First-principles data

compound, space group, case, theory, remark, volume [Å^3/atom], lab value
Ag3Cu3Sn2, Pm, -1.5% uniaxial strain along [010], LDA, -, 15.5, -
Rh2CdSn, Fm-3m, -, PET-MAD-S 1.6 (machine-learned potential), -, 16.5, -
SiO2, C2/c, -2.25% biaxial strain in the (001) plane, non-SCC DFTB (tight binding), -, 13.3, unstrained SiO2 (C2/c): volume 17.22 Å³/atom (diffraction)
Sc2AlP3, P-6m2, -, vdW-DF-cx, -, 18.1, -
CsYCdSe3, Cmcm, +2% biaxial strain in the (010) plane, AM05, -, 32.7, "unstrained CsYCdSe3 (Cmcm): volume 30.91 Å³/atom (153 K, diffraction)"
Fe4Co3Ni, Cmmm, +0.75% uniaxial strain along [010], GGA-PBE, -, 11.5, -
Mo2SSe3, P-3m1, -0.75% equibiaxial strain in (0001), GFN1-xTB (tight binding), doubtful: it relaxed to a cell whose proportions differ from the given one's by over 8%, 19.4, -
In2GaAs3, I-4m2, -1.6% equibiaxial strain in (001), PET-OMat-S (machine-learned potential), -, 27.2, -
wurtzite CdS, P63mc, +2% biaxial strain in the (10-10) plane, LDA, -, 24.1, unstrained CdS (P63mc): volume 25.12 Å³/atom (diffraction)
GaAl3N4, P3m1, +0.8% uniaxial strain along [0001], LAK, -, 10.9, -
γ-Nb4N3, I4/mmm, +2% equibiaxial strain in (100), GGA-PBEsol, -, 12.1, -
GdAg3Ga6Al, R-3c, -, PBE+U, -, 19.1, -
HgZn2S2Se, P3m1, -, PET-OMat-S (machine-learned potential), -, 23.5, -
PbZn5S6, P3m1, -, MACE-MPA-0+D3(BJ) (machine-learned potential), -, 21.3, -
Pb2Mg2SeTe3, Pmmm, -, r²SCAN, -, 29.7, -
Pb2ZrSiO6, Amm2, -, r²SCAN, -, 13.4, -
RbKMnF4, I4mm, -1.5% equibiaxial strain in (100), SevenNet-0+D3(BJ) (machine-learned potential), -, 17.2, -
MgZnO2, C2/m, -, SevenNet-l3i5+D3(BJ) (machine-learned potential), -, 9.7, -
GeSb2P2I2, R3m, -, GGA-PBE, -, 27.6, -
PdSb2, C2/c, -1.2% equibiaxial strain in (001), GGA-PBEsol, -, 24.3, unstrained PdSb2 (Pa-3): volume 22.45 Å³/atom (diffraction)
TiWAl6, P4/mmm, -2.4% biaxial strain in the (001) plane, r²SCAN, -, 14.6, -
Au, -, -, GGA-PBEsol, -, 17.0, "volume 16.88 Å³/atom (293 K, diffraction)"
WMoS4, Pm, -0.5% equibiaxial strain in (001), PET-OMAD-S+D3(BJ) (machine-learned potential), -, 16.2, -
W4S3Se4Te, P3m1, pressure: 0.5 GPa, rev-vdW-DF2, -, 19.9, -